First-principles data

In the lab, WSSe (alloy, P63/mmc) shows an optical gap of 1.77 eV (1 layer, micro-photoluminescence peak).
Q: What does GFN1-xTB (tight binding) give for WSSe (space group No. 164) (+1.2% isotropic strain within the (0001) plane)?
A: The theoretical E_g (direct) is 1.882 eV.

Task: estimate the GW (G0W0 from PBE) result for AlGaAs2 (space group No. 156) (-2.4% isotropic strain within the (0001) plane).
Answer: theoretical E_g (direct) 1.756 eV

In experiments on NbScO4 (monoclinic wolframite-type, P2/c) at ambient pressure, the band gap is 4.8 eV (powder, UV-vis diffuse reflectance).
Q: What does GW (G0W0 from PBE) give for NbScO4 (space group No. 115) (at p = 2 GPa)?
A: The theoretical E_g (direct) is 3.132 eV.

Q: What does LDA give for Ge2SbAlSe5 (space group No. 156)?
A: The theoretical E_g (direct) is 0.451 eV.